Simulation summary

* YInTa2O8 in P2: HSE06+BSE binding energy E_bind of the lowest momentum-direct exciton 0.680 eV, reflectance R at λ = 589 nm 13.59 %, n(589 nm) 2.168
* perovskite yttrium scandate, +1.5% axial strain in the [100] direction: HSE06+BSE binding energy E_bind of the lowest momentum-direct exciton 0.601 eV, energy of the lowest optically active exciton 5.617 eV, strong-absorption edge at α = 10 × 10⁴ cm⁻¹ 5.519 eV, reflectance R at λ = 589 nm 13.23 %, n(589 nm) 2.143
* Mg2AlBiO6 in R3, +1.6% (0001) biaxial strain: HSE06+BSE binding energy E_bind of the lowest momentum-direct exciton 0.534 eV, energy of the lowest optically active exciton 2.743 eV, 589 nm refractive index with excitonic contributions included 2.248
* TeSO4 in C2/c, P = 4 GPa: HSE06+BSE binding energy E_bind of the lowest momentum-direct exciton 1.628 eV, energy of the lowest optically active exciton 2.396 eV
* krypton (Kr) in Fm-3m: HSE06+BSE binding energy E_bind of the lowest momentum-direct exciton 2.060 eV, energy of the lowest optically active exciton 6.584 eV, 589 nm refractive index with excitonic contributions included 1.471 [lab value: Kr (solid, Fm-3m): exciton binding energy = 1.5 eV (Frenkel exciton ground state), refractive index = 1.367 (at 589 nm, 67 K)]
* C8H14O4 in P1, -1% (010) biaxial strain: HSE06+BSE binding energy E_bind of the lowest momentum-direct exciton 4.048 eV, energy of the lowest optically active exciton 5.943 eV, 589 nm refractive index with excitonic contributions included 1.653
* HfTiGe2O8 in I-4: HSE06+BSE binding energy E_bind of the lowest momentum-direct exciton 0.786 eV, energy of the lowest optically active exciton 3.547 eV, reflectance R at λ = 589 nm 15.22 %, n(589 nm) 2.279
* IF5 in Cmc21: HSE06+BSE binding energy E_bind of the lowest momentum-direct exciton 2.920 eV, energy of the lowest optically active exciton 3.694 eV, 589 nm refractive index with excitonic contributions included 1.607
* Li7TaO6 in R3: HSE06+BSE binding energy E_bind of the lowest momentum-direct exciton 1.909 eV, energy of the lowest optically active exciton 4.765 eV, strong-absorption edge at α = 10 × 10⁴ cm⁻¹ 4.753 eV, reflectance R at λ = 589 nm 10.39 %, n(589 nm) 1.951
* BaTiAs2O8 in P-3: HSE06+BSE binding energy E_bind of the lowest momentum-direct exciton 1.038 eV, energy of the lowest optically active exciton 3.602 eV, strong-absorption edge at α = 10 × 10⁴ cm⁻¹ 3.770 eV, reflectance R at λ = 589 nm 11.84 %, n(589 nm) 2.049
* Rb2SnH5F in I4mm: HSE06+BSE binding energy E_bind of the lowest momentum-direct exciton 0.917 eV
* Ne in Fm-3m: HSE06+BSE (remark: doubtful: the result may owe much to the strain of another method's geometry) binding energy E_bind of the lowest momentum-direct exciton 3.926 eV, energy of the lowest optically active exciton 10.78 eV, 589 nm refractive index with excitonic contributions included 1.163 [lab value: Ne (Fm-3m): exciton binding = 4.22 eV (by optical transmission, on a film)]
* SbF4 in P1: HSE06+BSE binding energy E_bind of the lowest momentum-direct exciton 2.387 eV, energy of the lowest optically active exciton 4.123 eV, 589 nm refractive index with excitonic contributions included 1.731
* C4H20B4Cl2N2O6 in P-1: HSE06+BSE binding energy E_bind of the lowest momentum-direct exciton 2.471 eV, energy of the lowest optically active exciton 3.586 eV, 589 nm refractive index with excitonic contributions included 1.669
* NaCaAs in F-43m, on the lattice of NaCaP: HSE06+BSE binding energy E_bind of the lowest momentum-direct exciton 0.299 eV
* C6H3Cl3 in C2/c, -0.8% (001) biaxial strain: G0W0+BSE binding energy E_bind of the lowest momentum-direct exciton 1.840 eV, 589 nm refractive index with excitonic contributions included 1.757
* carbon diselenide (CSe2) in Cmce: HSE06+BSE binding energy E_bind of the lowest momentum-direct exciton 2.090 eV
* CHI3 in P6_3, P = 3 GPa: HSE06+BSE binding energy E_bind of the lowest momentum-direct exciton 0.528 eV, energy of the lowest optically active exciton 2.625 eV
* zinc aluminate (ZnAl2O4) in Cmcm: G0W0+BSE binding energy E_bind of the lowest momentum-direct exciton 0.531 eV, energy of the lowest optically active exciton 5.827 eV, 589 nm refractive index with excitonic contributions included 1.812 [lab value: ZnAl2O4 (gahnite, Fd-3m): refractive index = 1.78 (at 589 nm)]
* Ba2LaNbO6 in Fm-3m: HSE06+BSE (remark: doubtful) binding energy E_bind of the lowest momentum-direct exciton 0.854 eV, energy of the lowest optically active exciton 3.988 eV, 589 nm refractive index with excitonic contributions included 2.169
* CaLa2O4 in Fd-3m: HSE06+BSE (remark: doubtful) binding energy E_bind of the lowest momentum-direct exciton 0.593 eV, 589 nm refractive index with excitonic contributions included 2.003
* HgN4H8Cl2 in C2/m, in the unit cell of ZnN4H8Cl2: HSE06+BSE binding energy E_bind of the lowest momentum-direct exciton 0.696 eV, reflectance R at λ = 589 nm 10.53 %, n(589 nm) 1.961
* Ca2SF2 in P-3m1: HSE06+BSE binding energy E_bind of the lowest momentum-direct exciton 0.585 eV, energy of the lowest optically active exciton 4.209 eV, 589 nm refractive index with excitonic contributions included 1.976
* tetragonal calcium titanate, +1.5% axial strain in the [110] direction: G0W0+BSE binding energy E_bind of the lowest momentum-direct exciton 0.487 eV, 589 nm refractive index with excitonic contributions included 2.357 [lab value: unstrained CaTiO3 (perovskite, orthorhombic, Pnma): refractive index = 2.38 (at 589 nm)]
* GeS2 in I-42d, -1.5% uniaxial strain along [001]: HSE06+BSE binding energy E_bind of the lowest momentum-direct exciton 0.587 eV, energy of the lowest optically active exciton 3.353 eV, 589 nm refractive index with excitonic contributions included 2.555 [lab value: unstrained GeS2 (amorphous): refractive index = 2.1635 (at 532 nm)]
* NbNO2F6 in C2/m, in the unit cell of VNO2F6: HSE06+BSE binding energy E_bind of the lowest momentum-direct exciton 2.982 eV, energy of the lowest optically active exciton 4.393 eV, 589 nm refractive index with excitonic contributions included 1.682
* C3H12GaN in R3m, P = 4 GPa: HSE06+BSE binding energy E_bind of the lowest momentum-direct exciton 1.486 eV, energy of the lowest optically active exciton 5.487 eV, 589 nm refractive index with excitonic contributions included 1.805
* C8H10P2 in P21/c, at 2 GPa: HSE06+BSE binding energy E_bind of the lowest momentum-direct exciton 1.632 eV, energy of the lowest optically active exciton 2.909 eV
* Si2H7NS in Cc, under biaxial strain of +1.5% in the (001) plane, other dimensions fixed: HSE06+BSE binding energy E_bind of the lowest momentum-direct exciton 0.625 eV, energy of the lowest optically active exciton 3.463 eV, 589 nm refractive index with excitonic contributions included 2.102
* AgNCO in P2_1/m, P = 4.5 GPa: G0W0+BSE binding energy E_bind of the lowest momentum-direct exciton 0.594 eV, 589 nm refractive index with excitonic contributions included 2.096
* silica (SiO2) in P2_12_12_1, -1% (010) biaxial strain: HSE06+BSE binding energy E_bind of the lowest momentum-direct exciton 1.256 eV, 589 nm refractive index with excitonic contributions included 1.565 [lab value: unstrained SiO2 (amorphous, fused quartz): refractive index = 1.47 (approximate); unstrained SiO2 (α-quartz, P3121): exciton binding energy = 0.6 eV (single crystal, approximate, absorption edge minus first exciton peak)]
* CaTiSiGeO7 in P1: HSE06+BSE binding energy E_bind of the lowest momentum-direct exciton 1.251 eV, energy of the lowest optically active exciton 3.824 eV, 589 nm refractive index with excitonic contributions included 2.026